First-principles data

r2SCAN predicts that C5 Ca4 Fe1 Ni2 in C2/m, no. 12 (under biaxial strain of +3% in the (001) plane) (remark: not the ground state) has a magnetic moment of 0.19 μB per atom.
SevenNet-0 (machine-learned potential) predicts that Co6 Ta1 W1 in I4mm, no. 107 has a B0 of 261 GPa.
HSE06 gives tetragonal SrCuO2 a mean atomic volume of 13.2 Å³ per atom.
PBEsol gives Al1 Cs3 F6 in I4/m, no. 87 (remark: without LO-TO splitting) a top zone-centre optical mode of 541 cm^-1.
LDA gives Ge1 Ru4 Si1 in Pmc21, no. 26 (remark: doubtful: it includes the strain energy of another functional's geometry) a ΔEf of -0.24 eV/atom.
MACE-MPA-0 (machine-learned potential) predicts that Cd3 Fe2 Y4 in P2/m, no. 10 has a ΔEf of -0.18 eV/atom.
PBEsol+U predicts that Br1 Cs1 Fe1 I2 in C2/m, no. 12 (spin spiral, turn angle 120°) (remark: doubtful: the run may have ended in a false, metastable or unconverged electronic or spin state) has a largest single-site spin moment (m_max) of 3.651 Bohr magnetons and an energy relative to the FM-initialized state of -0.749 meV per Fe atom.
PBEsol gives Hf3 N8 Si3 in R3, no. 146 (under biaxial strain of +3% in the (0001) plane) (remark: doubtful) a conduction-band effective mass of 1.83 m_0.
PET-OMAD-S (machine-learned potential) predicts that Cu4 Zn3 in Immm, no. 71 has an isotropic shear modulus μ (Hill approximation) of 43.17 GPa, a Young's modulus (Voigt–Reuss–Hill average) of 116.4 GPa, a Poisson's ratio (Hill) of 0.348, a polycrystalline longitudinal elastic wave velocity vl of 4.589 km s⁻¹, a polycrystalline transverse sound velocity of 2.214 km s⁻¹ and a Debye temperature ΘD from the average sound velocity of 322.5 K.
rev-vdW-DF2 gives Bi4 Ni1 Pd3 Zr4 in Fmm2, no. 42 a mean atomic volume of 23.7 Å³ per atom.
PET-OMat-S (machine-learned potential) predicts that Co3 Mn2 Sn1 in Cmmm, no. 65 (remark: without LO-TO splitting) has a top zone-centre optical mode of 291 cm^-1.
PBE0 predicts that Ni1 O6 Ta2 in P42/mnm, no. 136 has a largest single-site spin moment (m_max) of 1.736 Bohr magnetons and a median optical excitation energy of 10.50 eV. Experiment gives it an ordered moment of 1.6 μB (for Ni, 1.5 K, neutron powder diffraction).